DFT results

- Mn<sub>3</sub>LiS<sub>4</sub>F<sub>2</sub> (P-3m1, trigonal), +1% [11-20] uniaxial strain: rVV10 magnetic moment 1.19 μB/atom
- Na<sub>2</sub>RbP (Pmmn, orthorhombic), at the lattice parameters of CsNa<sub>2</sub>P: PET-OMAD-S (machine-learned potential) lowest optical phonon at the zone centre (negative if imaginary) 50.34 cm⁻¹
- Al<sub>2</sub>GaN<sub>3</sub> (Imm2, orthorhombic), ε<sub>biax</sub> = +2% in the (001) plane: HSE06 hybrid DFT calculated band gap 4.43 eV [measured: Al2GaN3 (alloy, P63mc): band gap = 4.87 eV (film, optical transmittance and reflectance)]
- VNb<sub>3</sub>Se<sub>10</sub> (Pm, monoclinic): DFT-LDA (remark: doubtful: it includes the strain energy of another functional's geometry) formation energy -0.39 eV/atom
- cubic perovskite MoBaO<sub>3</sub>, under uniaxial strain of +1% in the [001] direction, other dimensions fixed: r2SCAN meta-GGA (remark: without LO-TO splitting) highest zone-center phonon 525 cm-1
- AlIn<sub>2</sub>Y (P4/mmm, tetragonal): vdW-DF2 elastic constant C44 20.84 GPa, Poisson's ratio (Hill average) 0.298, longitudinal speed of sound in a polycrystal 3.557 km/s, transverse speed of sound in a polycrystal 1.908 km/s, elastic Debye temperature 215.5 K
- NiCo<sub>2</sub>Ge<sub>2</sub> (R3m, rhombohedral): optPBE-vdW formation energy -0.05 eV/atom
- Cu<sub>4</sub>PtBa (P-6m2, hexagonal): DFT (PBEsol) volume 16.7 Å³/atom
- GaAl<sub>6</sub>Sb<sub>3</sub>As<sub>4</sub> (R3m, rhombohedral): SevenNet-l3i5 (machine-learned potential) bulk modulus 57 GPa
- Sn<sub>3</sub>Pb<sub>7</sub> (C2/m, monoclinic), ε<sub>biax</sub> = -1% in the (001) plane: DFT (PBEsol) density of states within about 0.2 eV of the Fermi level 0.504 states/eV per atom, energy relative to the unstrained cell 1.491 meV/atom, mean in-plane stress, positive in tension -0.756 GPa
- SrRa<sub>2</sub>SeS<sub>2</sub> (C2/c, monoclinic): r2SCAN meta-GGA transverse speed of sound in a polycrystal 2.109 km/s, elastic Debye temperature 213.9 K
- MoVN (P31m, trigonal): vdW-DF-C09 density of states within about 0.2 eV of the Fermi level 0.783 states/eV per atom
- VHf<sub>2</sub>Si<sub>2</sub>Ge (Cmmm, orthorhombic), at the lattice parameters of Ti<sub>2</sub>VSi<sub>2</sub>Ge: DFT (PBEsol) lowest optical phonon at the zone centre (negative if imaginary) 52.35 cm⁻¹
- GaAl5PAs5 (P3m1), +1.2% biaxial strain in the (0001) plane: DFT (PBEsol) volume 22.8 Å³/atom
- insoluble anhydrite (CaSO<sub>4</sub>), +1.6% [100] uniaxial strain: DFT-LDA energy relative to the unstrained cell 1.391 meV/atom, uniaxial stress, positive in tension 2.169 GPa
- Sc2HfZn (P4/mmm): mBEEF volume 20.9 Å³/atom
- Al3InP2Sb2 (Cm): HSE06 hybrid DFT energy of mixing from Al2PSb and In2PSb in the Cm structure 16.83 meV/atom
- ZrMgBaSe<sub>4</sub> (P4/nbm, tetragonal): HSE06 hybrid DFT lowest optical phonon at the zone centre (negative if imaginary) 35.72 cm⁻¹
- IrKS<sub>2</sub> (R3m, rhombohedral): RPA@r²SCAN formation energy -0.90 eV/atom
- In2SiS (R-3m): r2SCAN meta-GGA lattice constant a 3.880 Å, lattice constant c 20.07 Å, density 5.517 g/cm³, mean distance to the nearest neighbour 2.778 Å
- CsH<sub>2</sub>I (Pmmn, orthorhombic): rVV10 lowest optical phonon at the zone centre (negative if imaginary) -185.1 cm⁻¹
- AsSCl (P6<sub>3</sub>mc, hexagonal): rev-vdW-DF2 formation energy -0.49 eV/atom
- VMgO<sub>3</sub> (Cmcm, orthorhombic): DFT-LDA largest spin moment on one atom 0.968 μB
- W<sub>3</sub>V<sub>2</sub>N<sub>5</sub> (P-6m2, hexagonal): PET-MAD-S 1.6 (machine-learned potential) elastic constant C44 134.2 GPa, Poisson's ratio (Hill average) 0.276, longitudinal speed of sound in a polycrystal 6.526 km/s, transverse speed of sound in a polycrystal 3.632 km/s, elastic Debye temperature 567.4 K
- Ga<sub>2</sub>InP<sub>3</sub> (Cmc2<sub>1</sub>, orthorhombic), ε<sub>biax</sub> = -2.4% in the (100) plane: DFT (PBEsol) (remark: doubtful) mean electronic relative permittivity 10.51, long-wavelength refractive index (mean over directions) 3.242
- SnCuRh<sub>2</sub> (P4/mmm, tetragonal): r2SCAN meta-GGA resistivity from phonons at 300 K (in the basal plane) 13.74 μΩ cm, resistivity from phonons at 300 K (along c) 11.50 μΩ cm, electron-phonon coupling constant λ 0.151, electrons' mean free path at 300 K 16.39 nm
- AlAu<sub>2</sub>Zn (P4/mmm, tetragonal): optB86b-vdW (remark: doubtful: it includes the strain energy of another functional's geometry) formation energy -0.26 eV/atom
- LaAgIn2 (R3m): DFT (PBEsol) formation energy -0.36 eV/atom
- Mg2InSbN4 (Pmn21): r²SCAN+D3(BJ) mean electronic relative permittivity 5.464, long-wavelength refractive index (mean over directions) 2.337
- CuNi (Pm-3m, cubic): DFT (PBEsol) density of states within about 0.2 eV of the Fermi level 1.719 states/eV per atom, mean Fermi velocity 1.810 10⁵ m/s, spin polarisation near the Fermi level -34.33 %, largest spin moment on one atom 0.149 μB
- Al2Te5 (Cmc21), +2% biaxial strain in the (001) plane: r²SCANh+SOC calculated band gap 1.59 eV
- InNbMg<sub>2</sub> (P4/mmm, tetragonal): r2SCAN meta-GGA volume 19.6 Å³/atom